- Cd2VAsO7 in C2/m, C2/m order with 100% unlike pairs: PBE0 (remark: doubtful: it includes the strain energy of another functional's geometry) energy relative to the ordered Cm structure -1.578 meV per atom
- NaCrSe2 in R-3m, -1.5% [1-100] uniaxial strain: DFT-LDA net spin moment 0.75 μ_B/atom [expt.: unstrained NaCrSe2 (R-3m): saturation moment per atom 0.75 μB (single crystal, in a saturating field, 2 K, SQUID magnetometry)]
- Sn2GeSi in P2_1/m: DFT-LDA (remark: without LO-TO splitting) highest optical phonon frequency at Γ 375 cm⁻¹
- Ru2MoNi in P2/m: GGA-PBEsol avg. NN distance at the Mo site (14 neighbors) 2.778 angstrom